First-principles data

HISS gives a 2D form of ScI3 (scandium iodide) (R-3) (4 layers) a calculated smallest direct gap of 3.855 eV.

HSE predicts that LiNbFeSn (F-43m) has a calculated smallest direct gap of 1.772 eV.

SOGGA predicts that a (010) film of ScAlO3 (about 8 Å thick (on the ordered crystal's own axes), with Y for the outermost Sc) has a calculated smallest direct gap of 3.440 eV.

HISS predicts that a RbAgH2Br4(010) slab (I222) (4.0 Å film) has a calculated smallest direct gap of 5.359 eV.

HSE12 predicts that a sheet of Sb2SeTe2 (P2/m) (3 layers) has a calculated smallest direct gap of 0.750 eV. In experiments on bulk Sb2SeTe2 (alloy, R-3m), the band gap is 0.24 eV (300 K, infrared transmission).

rev-vdW-DF2 predicts that a 2D form of SnSSe (P2/m) (2 layers) has a calculated smallest direct gap of 0.764 eV.

HSE predicts that an anatase titanium dioxide(101) slab (7.0 Å film) has a calculated smallest direct gap of 4.927 eV. As measured, bulk TiO2 (anatase, I41/amd) has a smallest direct gap of 3.5 eV.

HSEsol predicts that a 2D form of Hf3TiSe8 (R-3m) (2 layers) has a calculated smallest direct gap of 0.725 eV.